First-principles data

## B₂La₂N₂NiRh in No. 115
HSE12 results
calculated band gap: 0.00 eV

## SnGeSi2O8 in Pm
r2SCAN results
hole mass (harmonic mean over directions): 1.388 m_e

## AsCdPSn in No. 1
r2SCAN results
energy relative to the I212121 order: 2.550 meV/atom

## LuO₆RuSr₂ in No. 123
PBEsol results
remark: not the ground state
volume: 13.5 Å³/atom
measured: LuO6RuSr2 (P21/c): volume 13.36 Å³/atom (diffraction)

## CoAu5 in C2/m
LDA results
density of states within about 0.2 eV of the Fermi level: 0.916 states/eV per atom
spin polarisation near the Fermi level: -69.51 %
largest spin moment on one atom: 1.743 μB

## C₃₀H₁₅IN₉ in No. 1
HSE06+D3(BJ) results
calculated band gap: 0.47 eV

## MnRhTe in F-43m
PBEsol+SOC results
density of states within about 0.2 eV of the Fermi level: 0.423 states/eV per atom
largest spin moment on one atom: 3.725 μB
largest orbital moment on one atom, in size: 0.035 μB

## Cd2Be4Se3S3 in P1
PET-OMAD-S (machine-learned potential) results
energy of formation: -0.79 eV/atom

## Al₃NiPtRh in No. 139
r2SCAN results
volume: 13.1 Å³/atom

## AgCl₇In₂ in No. 166
PBEsol results
energy of formation: -0.73 eV/atom

## C₁₄N₂H₆SeS in No. 1
HSE06+D3(BJ) results
calculated band gap: 2.15 eV

## L12 Cu₃Pt, +1.5% uniaxial strain along [110]
r2SCAN results
density of states within about 0.2 eV of the Fermi level: 0.421 states/eV per atom
energy relative to the unstrained cell: 1.285 meV/atom
uniaxial stress, positive in tension: 2.243 GPa

## CoCu in No. 164, at 15 GPa
LDA results
volume: 9.9 Å³/atom

## Pd₂PtSc in No. 123
HSE06 results
elastic constant C13: 132.7 GPa
elastic constant C33: 239.4 GPa
elastic constant C44: 100.2 GPa
Poisson's ratio (Hill average): 0.311
longitudinal speed of sound in a polycrystal: 4.761 km/s
transverse speed of sound in a polycrystal: 2.495 km/s

## C₂GaGeW₄ in No. 187
MACE-MPA-0 (machine-learned potential) results
elastic constant C44: 96.51 GPa
Poisson's ratio (Hill average): 0.332
longitudinal speed of sound in a polycrystal: 4.791 km/s
transverse speed of sound in a polycrystal: 2.404 km/s
elastic Debye temperature: 341.0 K

## CS₂ in No. 136, at 0.5 GPa
rVV10 results
remark: without LO-TO splitting
top optical phonon: 1482 cm-1
measured: CS2 (Cmce) at ambient pressure: highest zone-centre phonon 1530 cm⁻¹ (ATR infrared)